1. ordered Sn0.3Ge0.3Si0.4 [Imm2]: PBE distance from Sn to its farthest first-shell neighbor 2.798 Å
2. As1 H8 Na2 O10 P1 [Pm]: HSE06@PBE calculated smallest valence-to-conduction band gap at the same k-point 6.402 eV
3. Al5C3N [P63/mmc], -1% uniaxial strain along [0001]: PBE+D3 calculated band gap E_g 1.41 eV [lab value: unstrained Al5C3N (alloy, P63/mmc): band gap = 2.2 eV]
4. Mo2 Se8 V1 W1 [P-6m2], (0001)-plane biaxial strain: +0.5%: PBE density of states within about 0.4 eV of the Fermi energy 0.152 states/eV per atom, electron spin polarization in an energy window around E_F -26.38 %, highest spin moment of any atom 1.136 μB
5. ordered In0.6Ga0.4As [R3m]: PBEsol volume 26.0 Å³ per atom
6. In3GaP4 [P-43m], -2% biaxial strain in the (001) plane: PET-OMat-S (machine-learned potential) E(ε) − E(0) 5.804 meV/atom, average in-plane normal stress (+ tensile, − compressive) -1.930 GPa
7. O6 Sr2 Ti1 V1 [P4/mmm], sheared by +2.25% between the [100] and [001] axes: LDA net spin moment 0.05 μB per atom
8. ordered AlP0.5As0.5 [R3m], (0001)-plane biaxial strain: +1.2%: HSE06@PBE calculated band gap E_g 2.12 eV
9. Hf4VCN4 [R3m]: PBEsol density of states within about 0.2 eV of the Fermi energy 0.428 states/eV per atom
10. Ag3Sb [Pmm2]: PBEsol density of states within about 0.2 eV of the Fermi energy 0.279 states/eV per atom, average Fermi velocity 9.510 10⁵ m/s
11. alpha-gallium oxide, +1.2% [11-20] uniaxial strain: GFN1-xTB (tight binding) E(ε) − E(0) 0.595 meV/atom, applied uniaxial stress (σ > 0 for tension) 1.576 GPa
12. Zr10Al3As3 [P-62m], on the lattice of Zr10Al3Sb3: PBE mean nearest-neighbor separation 2.856 Å, average As-site bond length (11 nearest neighbors) 3.054 Å
13. TiTaC2 [R-3m], +2% uniaxial strain along [0001], other dimensions held: PBEsol density of states within about 0.2 eV of the Fermi energy 0.304 states/eV per atom, average Fermi velocity 6.686 10⁵ m/s, E(ε) − E(0) 6.866 meV/atom, applied uniaxial stress (σ > 0 for tension) 10.57 GPa
14. KLuS2 [R-3m], -1.5% biaxial strain in the (10-10) plane: r²SCAN lattice strain Δd/d_0 of the (10-10) planes 0.849 %
15. Hg2 Te3 Zn1 [C2]: GLLB-SC calculated smallest valence-to-conduction band gap at the same k-point 1.403 eV
16. Re1 Te4 Ti1 [P-6m2], at 0.5 gigapascals: HSEsol net spin moment 0.09 μB per atom
17. FeB-type titanium monoboride: PBEsol a-axis length 6.061 Å, b-axis lattice constant 3.034 Å, unit-cell parameter c 4.528 Å, theoretical density 4.680 g/cm^3, mean nearest-neighbor separation 2.070 Å, minimum distance from Ti to its nearest neighbors 2.335 Å [lab value: a = 6.12, b = 3.06, c = 4.56 Å (diffraction, on the paper's own axes), density = 4.57 g/cm³]
18. InAlO3 [R32], -3% biaxial strain in the (0001) plane: PET-MAD-S 1.6 (machine-learned potential) E(ε) − E(0) 28.11 meV/atom, average in-plane normal stress (+ tensile, − compressive) -14.53 GPa
19. cesium strontium bromide (CsSrBr3) [Pnma]: HSE06@PBE calculated band gap E_g 5.48 eV
20. Mg1 O8 Sn1 Ta2 [Amm2], (010)-plane biaxial strain: -0.5%: PBE calculated smallest valence-to-conduction band gap at the same k-point 2.328 eV
21. Al1 As7 Ga4 In2 [Imm2]: PBEsol (remark: doubtful: the gap is so narrow that the bands may be inverted) hole effective mass m_h* harmonically averaged over directions 0.051 m_e
22. Co1 Cu2 Ni2 [R3m], (0001)-plane biaxial strain: -0.5%: PBEsol density of states within about 0.2 eV of the Fermi energy 0.951 states/eV per atom, electron spin polarization in an energy window around E_F -52.20 %, highest spin moment of any atom 1.574 μB, E(ε) − E(0) 0.740 meV/atom, average in-plane normal stress (+ tensile, − compressive) -2.171 GPa
23. B3 aluminum arsenide, -1.5% [111] uniaxial strain: PBEsol (remark: without LO-TO splitting) maximum zone-center phonon frequency (no LO-TO splitting) 359 cm⁻¹ [lab value: unstrained AlAs (zinc blende, F-43m): highest zone-centre phonon = 363 cm⁻¹ (Raman)]
24. ordered Sn0.2Ge0.8S0.2Te0.8 [R3m], +0.5% [11-20] uniaxial strain: rev-vdW-DF2 E(ε) − E(0) 0.119 meV/atom, applied uniaxial stress (σ > 0 for tension) 0.322 GPa